Calculated properties

Experimentally, ZrFeSi (Pnma) has a = 6.402, b = 3.934, c = 7.184 Å (single crystal, single-crystal X-ray diffraction, on the paper's own axes). According to PBE, orthorhombic ZrFeSi (zirconium iron silicide) [Pnma, no. 62] has a lattice constant a of 6.460 Å, a lattice constant b of 4.004 Å and a lattice constant c of 6.911 Å. At the PBE+D3(BJ) level, WMoSe3Te [Imm2] shows a lattice constant a of 3.336 Å, a lattice constant b of 26.11 Å, a lattice constant c of 5.767 Å, a density of 8.518 g/cm³ and a mean distance to the nearest neighbour of 2.564 Å. At the PBEsol level, orthorhombic SnGe3O8 [Cmmm, no. 65] shows a lattice constant a of 6.336 Å, a lattice constant b of 6.427 Å, a lattice constant c of 5.953 Å, a density of 6.364 g/cm³ and a mean distance to the nearest neighbour of 1.909 Å. Measurements on Bi8Te9 (R-3m) find a = 4.41, c = 103 Å. At the PBE+D3(BJ) level, rhombohedral Bi8Te9 (bismuth telluride) [R-3m, no. 166] shows a lattice constant a of 4.412 Å, a lattice constant c of 102.0 Å, a density of 8.170 g/cm³ and a mean distance to the nearest neighbour of 3.102 Å. According to PBE, tetragonal intermetallic Mg2Tm12V2Fe [I4/mmm, no. 139] has a lattice constant a of 9.942 Å and a lattice constant c of 9.125 Å. At the rVV10 level, trigonal GeSiP2 [P3m1, no. 156] shows a lattice constant a of 3.623 Å, a lattice constant c of 8.343 Å, a density of 2.849 g/cm³, a mean distance to the nearest neighbour of 2.322 Å, a shortest distance from P to its first shell of neighbours of 2.278 Å and a longest distance from P to its first shell of neighbours of 2.422 Å. According to PBEsol, orthorhombic Ge2SnSiO8 [Pmmm, no. 47] has a lattice constant a of 2.921 Å, a lattice constant b of 6.337 Å, a lattice constant c of 6.342 Å, a density of 5.940 g/cm³ and a mean distance to the nearest neighbour of 1.870 Å. At the r2SCAN level, tetragonal TiNb3CN3 [P4/mmm, no. 123] shows a lattice constant a of 4.392 Å, a lattice constant c of 4.394 Å, a density of 7.457 g/cm³, a mean distance to the nearest neighbour of 2.196 Å, a shortest distance from Nb to its first shell of neighbours of 2.196 Å and a longest distance from Nb to its first shell of neighbours of 2.197 Å. In experiments on SiO2 (C2221), a = 5.034, b = 8.755, c = 8.212 Å (diffraction, on the paper's own axes) and the density is 2.26 g/cm³ (α-tridymite, natural mineral). At the PBEsol level, orthorhombic tridymite (SiO2) [C2221, no. 20] shows a lattice constant a of 5.002 Å, a lattice constant b of 8.875 Å, a lattice constant c of 8.319 Å, a density of 2.161 g/cm³, a mean distance to the nearest neighbour of 1.615 Å and a shortest distance from Si to another atom of 1.610 Å. According to rev-vdW-DF2, tetragonal FeZnTe2 (iron zinc telluride) [P-4m2, no. 115] has a lattice constant a of 4.041 Å, a lattice constant c of 6.089 Å, a density of 6.287 g/cm³, a mean distance to the nearest neighbour of 2.660 Å, a shortest distance from Te to its first shell of neighbours of 2.660 Å and a longest distance from Te to its first shell of neighbours of 2.660 Å. At the PBEsol level, cubic intermetallic NbTaMo2 [Fm-3m, no. 225] shows a lattice constant a of 6.385 Å, a density of 11.88 g/cm³, a mean distance to the nearest neighbour of 2.765 Å, a shortest distance from Ta to its first shell of neighbours of 2.765 Å and a longest distance from Ta to its first shell of neighbours of 2.765 Å. At the PBE level, SrPbTi2O6 [Fm-3m] (-1.5% uniaxial strain along [111]) shows a lattice constant a of 7.892 Å, a density of 6.577 g/cm³, a mean distance to the nearest neighbour of 2.133 Å, a shortest distance from O to its first shell of neighbours of 1.973 Å, a longest distance from O to its first shell of neighbours of 1.973 Å and a mean transverse strain of 0.381 %.